Simulation summary

In$_2$Te in Cmcm, no. 63 (1 GPa) was studied in rev-vdW-DF2, where its DOS within ~0.2 eV of E$_F$ equals 0.438 states/eV per atom. GdH$_3$ in P6$_3$/mmc, no. 194 (biaxial ε$_∥$ = +2%, (0001) plane) was studied in PET-OMat-S (machine-learned potential), where its strain energy equals 5.715 meV per atom and its average in-plane stress (σ$_{xx}$ + σ$_{yy}$)/2 (tensile > 0) equals 4.306 GPa. Cu$_2$Ga$_2$La in P4/nmm, no. 129 was studied in PBEsol, where its DOS within ~0.2 eV of E$_F$ equals 0.658 states/eV per atom, its VRH shear modulus G equals 33.67 GPa, its Hill-averaged Young's modulus equals 90.46 GPa, its elastic stiffness constant C$_{11}$ equals 165.4 GPa, its elastic stiffness constant C$_{12}$ equals 40.32 GPa and its elastic stiffness constant C$_{13}$ equals 84.67 GPa. Within r2SCAN-L, NbTaW$_6$ in P4/mmm, no. 123 (biaxial ε$_∥$ = +1%, (001) plane) (remark: doubtful: the k-mesh, or the interpolation on it, may be too coarse) is found to have a DOS within ~0.2 eV of E$_F$ of 0.376 states/eV per atom. Within PBEsol, Bi$_3$MnRu in Cmmm, no. 65 is found to have a DOS within ~0.2 eV of E$_F$ of 0.585 states/eV per atom, a spin polarization near the Fermi level of -5.06 % and a largest local magnetic moment (spin contribution) of 3.666 μ_B. Within HSE06, Ag$_2$AlS$_4$Tl in I$\bar{4}$, no. 82 is found to have a calculated band gap of 1.57 eV. Within MS-B86bl, Al9Tl3N2 in P-3m1 is found to have a calculated band gap of 0.00 eV. Hg$_2$O$_8$Pd$_2$Pt in C2/m, no. 12 was studied in MACE-MPA-0 (machine-learned potential) (remark: without LO-TO splitting), where its highest phonon wavenumber at q = 0 (without LO–TO splitting) equals 539 cm-1. Within PBEsol, GePb$_5$S$_3$Se$_3$ in P4/mmm, no. 123 (at the lattice parameters of Pb$_5$SnSe$_3$S$_3$) is found to have a B$_0$ of 51 GPa. Within GAM, TaW$_7$ in Immm, no. 71 is found to have a ΔE$_f$ of -0.05 eV/atom. C$_{10}$H$_{10}$O$_4$Te$_2$ in P$\bar{1}$, no. 2 was studied in r2SCAN+D3(BJ), where its volume equals 11.2 Å³/atom. Within PBEsol, RhCo3Ag3Cu in P-4m2 is found to have a calculated density of 10.39 g cm⁻³, an average nearest-neighbor distance of 2.590 Å, a unit-cell parameter a of 3.830 Å, a c lattice constant of 7.265 Å and an avg. NN distance at the Rh site (12 neighbors) of 2.722 Å. CdCu$_2$O$_4$Zn in Cmmm, no. 65 was studied in SevenNet-0 (machine-learned potential), where its ΔE$_f$ equals -0.76 eV/atom. Within HSE06, Cu$_5$Ni$_2$Pt in I4/mmm, no. 139 (remark: without LO-TO splitting) is found to have a highest phonon wavenumber at q = 0 (without LO–TO splitting) of 256 cm-1. CuInSiTe$_4$ in I$\bar{4}$, no. 82 was studied in mTASK, where its harmonic average of the effective mass of holes over crystal directions equals 0.363 mₑ. Within PBEsol, Cu2Sc2Se2TeS in P1 (on the lattice of Cu2Al2Se2TeS) (remark: doubtful) is found to have an effective mass of electrons of 1.31 mₑ. Au$_2$CaIn$_8$Sr in Pmm2, no. 25 was studied in PBEsol, where its ΔE$_f$ equals -0.32 eV/atom. Within AM05, chalcopyrite AlCuSe$_2$ is found to have a volume of 21.7 Å³/atom. In experiments on AlCuSe2 (I-42d), the volume is 21.54 Å³/atom (diffraction). Within SevenNet-l3i5 (machine-learned potential), FSSm in P4/nmm, no. 129 is found to have a volume of 17.5 Å³/atom. Experiment gives it a volume of 17.29 Å³/atom (diffraction). Within EV93, Ga$_2$In$_2$SSe$_3$ in Pm, no. 6 (biaxial ε$_∥$ = -3.6%, (001) plane) is found to have a harmonic average of the effective mass of holes over crystal directions of 0.486 mₑ. Within vdW-DF3-opt1, HfSTe$_5$Zr$_2$ in Cm, no. 8 (biaxial ε$_∥$ = +0.5%, (001) plane) is found to have a DOS within ~0.2 eV of E$_F$ of 0.237 states/eV per atom. Cr2NbWN4 in P3m1 was studied in PBEsol, where its DOS within ~0.2 eV of E$_F$ equals 0.429 states/eV per atom. Within PBEsol, Al$_5$As$_2$N$_3$ in Cm, no. 8 is found to have a ΔE$_f$ of -0.80 eV/atom. ScNiZnAl in F-43m was studied in PBEsol, where its B$_0$ equals 120 GPa. Within r2SCAN, V6WMo in P4/mmm is found to have a unit-cell parameter a of 4.281 Å, a c lattice constant of 6.061 Å, a calculated density of 8.752 g cm⁻³ and an average nearest-neighbor distance of 2.621 Å. Within PBEsol+SOC, Ni$_7$Ta in I4/mmm, no. 139 (at the lattice parameters of TaPd$_7$) is found to have a DOS within ~0.2 eV of E$_F$ of 1.462 states/eV per atom, a largest local magnetic moment (spin contribution) of 0.516 μ_B and a magnitude of the largest atomic orbital magnetic moment of 0.076 μ_B. Within HSE06, Cl$_6$Li$_2$MnPb in P$\bar{1}$, no. 2 (120° spiral spin structure) is found to have a largest local magnetic moment (spin contribution) of 4.549 μ_B and an energy relative to the ferromagnetically initialized state of -0.320 meV per Mn atom. Within HSE06, CaHfN$_2$ in I4$_1$/amd, no. 141 is found to have a calculated band gap of 1.08 eV. Within LDA, CaFe$_3$O$_4$ in Pm$\bar{3}$m, no. 221 (120° spin configuration) is found to have a total magnetic moment per atom of 0.00 Bohr magnetons per atom. SrCaPb in Pnma was studied in r2SCAN, where its unit-cell parameter a equals 8.517 Å, its lattice parameter b equals 5.216 Å, its c lattice constant equals 9.669 Å, its calculated density equals 5.179 g cm⁻³, its average nearest-neighbor distance equals 3.309 Å and its distance from strontium to the closest atom in its first coordination shell equals 3.489 Å. When it is measured, a = 8.509, b = 5.189, c = 9.74 Å (single crystal, single-crystal X-ray diffraction, on the paper's own axes). Cr$_3$Os in Pm$\bar{3}$n, no. 223 was studied in GAM, where its volume equals 12.3 Å³/atom. As measured, it has a volume of 12.85 Å³/atom (diffraction). Al$_2$In$_3$P$_4$Sb in R3m, no. 160 was studied in r2SCAN, where its unit-cell parameter a equals 4.151 Å, its c lattice constant equals 50.95 Å, its calculated density equals 4.221 g cm⁻³ and its average nearest-neighbor distance equals 2.503 Å.